Simulation summary

crystal; symmetry; system; theory; result; measured
PaON; P4/nmm, no. 129; -; r2SCAN+rVV10; net magnetic moment μ 0.00 μB/atom; -
Cs₄HgTeF₄; P3m1, no. 156; -; rev-vdW-DF2; ΔHf -2.18 eV atom⁻¹; -
RhPb; P6₃/mmc, no. 194; -; DFT-r2SCAN; ΔHf -0.14 eV atom⁻¹; RhPb (P6/mmm): formation enthalpy = -33 kJ/mol, or -0.171 eV/atom (high-temperature direct synthesis calorimetry)
sulvanite Cu₃NbSe₄; P4̄3m, no. 215; -; r2SCAN+rVV10; "density ρ 5.63 g/cc; E_hull (compound itself excluded from the hull) -72 meV atom⁻¹; E_coh per atom 4.32 eV atom⁻¹"; -
CaGa2N2; R-3m; -; an optimally tuned hybrid with spin-orbit coupling; computed bandgap energy 2.27 eV; -
ordered TmHg₂Cd₀.₅Zn₀.₅; P4/mmm, no. 123; -; a learned potential, quasi-harmonic to first order, on a structure that the potential relaxed and DFT didn't; "orientationally averaged coefficient of linear thermal expansion α at 300 K from a machine-learned interatomic potential 20.8 10⁻⁶/K; thermodynamic Grüneisen parameter at 300 K computed with a machine-learned interatomic potential 2.53; αV KT (300 K, ML potential) 4.89 MPa/K; αa(300 K) from a machine-learned interatomic potential 21.3 10⁻⁶/K; b-axis CTE at 300 K (ML potential) 21.3 10⁻⁶/K; αc (300 K, MLIP) 19.9 10⁻⁶/K"; -
IrSiP; Pmn2₁, no. 31; -; DFT-HSE06; computed smallest direct gap 1.15 eV; -
Li₄TiCuP₃; Imm2, no. 44; -; r2SCAN+rVV10; "density ρ 2.73 g/cc; E_hull (compound itself excluded from the hull) 39 meV atom⁻¹; E_coh per atom 3.69 eV atom⁻¹"; -
LiMgNiPt; F4̄3m, no. 216; -; DFT-r2SCAN; volume 13.3 Å³/atom; -
Tl4WO5; P-1; -; DFT-HSE06; ΔHf -1.22 eV atom⁻¹; -
AgScSe2; P-3m1; -; r2SCAN+rVV10; ΔHf -1.28 eV atom⁻¹; -
BiSb; I4mm, no. 107; -; vdW-DF-cx; net magnetic moment μ 0.00 μB/atom; -
KPt3(CN)7; C2; -; HSE06, on the structure from r2SCAN, of the electrons alone, at long wavelengths; "birefringence Δn calculated with HSE06 0.456; refractive index n (HSE06) 1.742"; -
orthorhombic MgSiN₂; -; -; r2SCAN+rVV10; volume 10.6 Å³/atom; -
InPS₄; I4̄, no. 82; -; DFT-HSE06; computed bandgap energy 3.31 eV; band gap = 3.44 eV
MgIn₂Te₄; I4̄2m, no. 121; start: r²SCAN; GW (G0W0 from r2SCAN); computed bandgap energy 1.85 eV; -